First-principles data

- alpha-AlF3 (No. 167): DFT (PBE) (remark: without LO-TO splitting) top optical phonon 679 cm⁻¹
- vanadium nickel silicide V5Ni4Si4 (No. 87): DFT (PBE) largest spin moment on one atom 0.000 μB
- tungsten molybdenum sulfide WMoS4, 2D slab: GFN1-xTB (tight binding) calculated band gap 1.69 eV
- SiO2 (No. 1), -1.2% equibiaxial strain in (001): DFT (PBEsol) (remark: doubtful) hole mass (harmonic mean over directions) 5.001 m_e
- PbZr3C2Ge2 (Cmm2): r2SCAN meta-GGA volume 22.3 Å³ per atom
- niobium molybdenum nitride Nb7MoN8 (No. 25): MACE-MPA-0 (machine-learned potential) bulk modulus 296 GPa
- Pb2SbTaO6 (P4/mmm): MACE-MPA-0 (machine-learned potential) lowest optical phonon at the zone centre (negative if imaginary) -173.7 cm⁻¹
- 1T-CrTe2: r2SCAN+rVV10 net moment 0.87 μB per atom [experimental value: saturation moment per atom 0.7 μB (magnetisation)]
- Rh3Co7 intermetallic (No. 156), +2% (0001) biaxial strain, out-of-plane dimension fixed: DFT (PBEsol) (remark: doubtful) energy relative to the unstrained cell 16.30 meV/atom
- scandium gallium aluminum nitride Sc2Ga2AlN5 (No. 119): HSEsol calculated band gap 3.40 eV
- SnZnSeTe (No. 156): PET-MAD-S 1.6 (machine-learned potential) energy of formation -0.38 eV per atom
- chalcopyrite CdSiAs2: HSE06 hybrid DFT calculated band gap 1.49 eV [experimental value: band gap 1.55 eV (chalcopyrite, 298 K, direct)]
- Ti2Sn2S7Se, 2D slab, uniaxial Δa/a0 = +3.2%, with a the shortest lattice vector: DFT-LDA density of states within about 0.2 eV of the Fermi level 0.151 states/eV per atom, uniaxial stress, positive in tension 1.963 N/m
- Lu2CoGa8 (P4/mmm): DFT (PBE) energy of formation -0.45 eV per atom
- wurtzite GeC (No. 186), B4-type starting model: r2SCAN+D3(BJ) (remark: doubtful: it includes the strain energy of another functional's geometry) energy relative to the P63/mmc structure -538.4 meV/atom
- omeiite (OsAs2) (Pnnm): DFT (PBE) mean electron mass 0.33 electron masses
- copper bismuth oxide CuBiO3 (No. 167): DFT (PBE) density 7.780 g/cm³, mean distance to the nearest neighbour 1.964 Å, lattice constant a 5.580 Å, lattice constant c 15.22 Å, mean distance from the Cu site to its 3 nearest neighbours 1.896 Å
- NbMoAs4 (Cm), -1.2% uniaxial strain along [010]: DFT (PBE) volume 17.7 Å³ per atom
- zinc ruthenium arsenide ZnRuAs2 (No. 160): MACE-MPA-0 (machine-learned potential) bulk modulus 64 GPa
- hafnium titanium oxide HfTiO4 (No. 47), -3.6% uniaxial strain parallel to [100]: r2SCAN meta-GGA longest distance from Ti to its first shell of neighbours 2.064 Å, mean transverse strain 1.170 %
- Cd3Al2SnO8 (Cm): r2SCAN meta-GGA volume 12.2 Å³ per atom
- cobalt gold silicide CoAu6Si (No. 123): DFT-LDA density of states within about 0.4 eV of the Fermi level 0.778 states/eV per atom, largest spin moment on one atom 1.426 μB
- rubidium vanadium oxide Rb3V3O8 (No. 164): PBE+U energy of formation -2.41 eV per atom
- scandium vanadium aluminum carbide ScVAlC (No. 187), -3% uniaxial strain parallel to [11-20]: PET-OMat-S (machine-learned potential) energy relative to the unstrained cell 7.417 meV/atom, uniaxial stress, positive in tension -5.552 GPa